Simulation summary

BiSF in P3m1 by mBJ -> electron effective mass 0.44 electron masses
SbAs₅S₃Se₆ in No. 8, -1.5% uniaxial strain along [100] by r²SCAN+D3(BJ) -> electron effective mass 0.18 electron masses
Ba₆Ni₅O₁₅ in No. 155, at 3 GPa by BEEF-vdW -> largest spin moment on one atom 1.490 μB
ThSi2-type YSi₂, +2.4% biaxial strain in the (001) plane by r²SCAN+D3(BJ) -> volume 19.0 Å³ per atom; vs experimental value: unstrained YSi2 (P6/mmm): volume = 17.71 Å³/atom (diffraction)
Zr2WCo3AlGe2 in Pm by HSE03 -> magnetic moment 0.43 μB per atom
LiOsI₆ in No. 166, at 1 GPa by DFT (r2SCAN) -> volume 41.9 Å³ per atom
BaIrCu2 in R-3m, on the lattice of BaNiCu2 by DFT (PBEsol) -> density of states within about 0.2 eV of the Fermi level 0.570 states/eV per atom, mean Fermi velocity 3.845 10⁵ m/s, shear modulus (Hill average) 28.68 GPa, Young's modulus (Hill average) 78.42 GPa, elastic constant C11 230.9 GPa, elastic constant C12 115.6 GPa
Y6N5F in C2/m, -1% biaxial strain in the (001) plane by PET-MAD-S 1.6 (machine-learned potential) -> volume 14.6 Å³ per atom
Y₂CrPt₃Si₄ in No. 115 by DFT (PBEsol) -> formation energy -1.01 eV per atom
La3CuZrS7 in P63 by DFT (PBEsol) -> volume 22.9 Å³ per atom
Sr2Pt4SnGeSi2 in P-4m2, at 16 GPa by DFT (r2SCAN) -> volume 17.8 Å³ per atom
Mg₂ZnSnO₄ in No. 12 by mBEEF -> formation energy -1.90 eV per atom
CsKZn₂P₂ in No. 164, on the lattice of CsKZn2As2 by DFT (PBEsol) -> mean distance to the nearest neighbour 2.836 Å, mean distance from the P site to its 3 nearest neighbours 2.433 Å
Ga₃Al₃N₅P in No. 25, -1.5% uniaxial strain along [010] by DFT (PBEsol) -> density of states within about 0.4 eV of the Fermi level 0.059 states/eV per atom, energy relative to the unstrained cell 1.798 meV/atom, uniaxial stress, positive in tension -3.172 GPa
RbPrS₂ in No. 166, +1.5% biaxial strain in the (0001) plane, other dimensions held by PBEsol+U+SOC (remark: doubtful: the run may have ended in a false, metastable or unconverged electronic or spin state) -> largest spin moment on one atom 1.889 μB, largest orbital moment on one atom, in size 0.793 μB
LuSc3In2F14 in Imm2 by N12-SX -> onset of strong absorption (10 per μm) 5.731 eV, reflectance at 589 nm 6.049 %, refractive index at 589 nm 1.652, extinction coefficient at 589 nm 0.000, refractive index at 193 nm 2.127, extinction coefficient at 193 nm 0.799
FeSe in P63/mmc by MACE-MPA-0 (machine-learned potential) -> volume 16.0 Å³ per atom; vs experimental value: volume = 17.06 Å³/atom (diffraction)
Mg₂AsN₃ in No. 36, +3.38% shear strain between [100] and [001] by DFT (r2SCAN) -> median energy of the optical transitions 8.489 eV, energy relative to the unstrained cell 3.725 meV/atom, shear stress 2.927 GPa
Nb7Ti in I4/mmm by DFT (PBEsol) -> volume 17.4 Å³ per atom
As₄S₃ in No. 166 by DFT (LDA) (remark: doubtful: it relaxed to a cell whose proportions differ from the given one's by over 8%) -> volume 19.8 Å³ per atom; vs experimental value: As4S3 (Pnma): volume = 26.08 Å³/atom (diffraction)
Ga₃Al₂P₄As in No. 160, on the lattice of Ga3Al2P4Sb by DFT (PBEsol) -> hole mass (harmonic mean over directions) 0.213 m_e
D022-type Ni₃Al by CHGNet 0.3.0 (machine-learned potential) -> volume 11.2 Å³ per atom
SrPd₃B in No. 74 by hybrid DFT (HSE06) (remark: without LO-TO splitting) -> highest zone-center phonon 490 cm⁻¹
MnTiF₆ in No. 148 by PBEsol+SOC -> largest spin moment on one atom 4.504 μB, largest orbital moment on one atom, in size 0.001 μB